Calculated properties

formula; space group; case; method; remark; result; measured
triclinic Ti1 W4; P-1; -; LDA; -; density of states within about 0.4 eV of the Fermi level 0.636 states/eV per atom; -
MgZnO2; I41/amd; at 2.5 GPa; PET-OMAD-S (machine-learned potential); -; volume 9.4 Å³ per atom; -
CoPt3; C2/m; -; mBEEF; doubtful: the run may have ended in a false, metastable or unconverged electronic or spin state; magnetic moment 0.71 μB per atom; Co0.25Pt0.75 (Pm-3m): saturation moment per atom = 0.61 μB
orthorhombic As2 Te5; Fdd2; -; HSE06; doubtful: it relaxed to a cell whose proportions differ from the given one's by over 8%; volume 45.2 Å³ per atom; -
monoclinic As4 Ge2 K3 Rb1; Cm; -; AM05; -; hole mass (harmonic mean over directions) 1.044 m_e; -
chalcopyrite-ordered In0.5Ga0.5As; -; -; HSE06; -; formation energy -0.41 eV per atom; -
rhombohedral ordered Mg0.2Cd0.8S; R3m; -2.4% biaxial strain in the (11-20) plane; PET-MAD-S 1.6 (machine-learned potential); without LO-TO splitting; highest zone-center phonon 385 cm⁻¹; -
NiRu3Co4; C222; -; PBEsol; -; lowest optical phonon at the zone centre (negative if imaginary) 121.4 cm⁻¹; -
tetragonal Ge2 La1 Pt2; I4/mmm; -; WC; -; density of states within about 0.2 eV of the Fermi level 0.632 states/eV per atom; -
Hf2Mo2C3; I4/mmm; -; PBEsol+DMFT; -; "largest lasting moment of a d shell in the paramagnet 0.116 μB; largest instantaneous moment of a d shell 1.758 μB; mass enhancement of the quasiparticles 1.104"; -
tetragonal Au1 Ru2 Y3; P4/mmm; -; vdW-DF3-opt1; -; density of states within about 0.4 eV of the Fermi level 0.506 states/eV per atom; -
monoclinic Al1 Ga4 N1 P3 Sb1; Cm; -; LDA; doubtful: it includes the strain energy of another functional's geometry; energy of mixing from Ga4AlP4Sb and Ga4AlN4Sb in the Imm2 structure 44.12 meV/atom; -
monoclinic Mg3 S1 Te2; Cc; at 1 GPa; PBEsol; -; volume 28.6 Å³ per atom; -
rhombohedral Al1 Ga3 Mg2 O8; R3m; -1.5% biaxial strain in the (0001) plane; DD-r²SCANH; -; calculated band gap 6.78 eV; -
LaTaNbIr2; F222; -; HISS; -; "density of states within about 0.4 eV of the Fermi level 0.498 states/eV per atom; highest zone-centre vibration of the computed cell 261.3 cm⁻¹"; -
monoclinic Pb3 Se1 Te5 Zn3; Cm; -; r²SCAN+rVV10; -; lowest optical phonon at the zone centre (negative if imaginary) 26.33 cm⁻¹; -